formula; space group; system; measured; functional; result
K2NiMo2O8 (potassium nickel molybdenum oxide); Cmce; -; -; r2SCAN+U; ΔEf -2.0 eV atom⁻¹
Li2(N3)Cl; P21/m; -; -; PBE; B0 7 GPa
Co2Si3 (cobalt silicide); P-3m1; -; -; r2SCAN; total magnetic moment per atom 0.0 Bohr magnetons per atom
SrRh4SbAs2; P4/mmm; spin-unpolarized; -; r2SCAN; "G 43 GPa; Young modulus 113 GPa"
NaWMoO6; F-43m; -; -; PBE; "ρ 5.76 g/cm³; ΔE vs. competing phases 19 meV per atom; cohesive energy (E_coh) 5.92 eV atom⁻¹; DOS at EF 0.16 per eV per atom"
BaCuSb (barium copper antimonide); P63/mmc; -; -; PBEsol; total magnetic moment per atom 0.0 Bohr magnetons per atom
BiAlF6 (bismuth aluminum fluoride); P4122; -; -; PBE0; total magnetic moment per atom 0.0 Bohr magnetons per atom
Na2P3 (sodium phosphide); Fmmm; -; -; r2SCAN; cell volume per atom 22 Å3/atom
Ti4V3C2N5; R-3m; -; -; r2SCAN; "ρ 5.63 g/cm³; ΔE vs. competing phases 50 meV per atom; cohesive energy (E_coh) 6.56 eV atom⁻¹; DOS at EF 0.43 per eV per atom"
V2MoFe2Be18; Fd-3m; -; -; r2SCAN; ΔEf 0.0 eV atom⁻¹
RbZn2(BO3)Cl2; R32; -; -; r2SCAN+rVV10; "ρ 3.00 g/cm³; ΔE vs. competing phases 22 meV per atom; cohesive energy (E_coh) 4.47 eV atom⁻¹"
Zr2MnGa3; P63/mmc; -; -; r2SCAN; cell volume per atom 17 Å3/atom
ThNF; R-3m; -; -; an optimally tuned hybrid (PBE-based); "short-range HFX fraction αSR (tuned) 17.3 %; spread of the Wannier function used for tuning 2.72 Å²"
CeHgAsN; P4/nmm; -; -; HSE06; calculated minimum direct energy gap 0.52 eV
CsI; Cmcm; -; CsI (Pm-3m): formation enthalpy = -346.6 kJ/mol (298.15 K, evaluated thermochemical data); HSE06; ΔEf -1.7 eV atom⁻¹
Cu2AuGa intermetallic; P4/nmm; -; -; r2SCAN; "ρ 11.87 g/cm³; cohesive energy (E_coh) 3.58 eV atom⁻¹; DOS at EF 0.278 per eV per atom"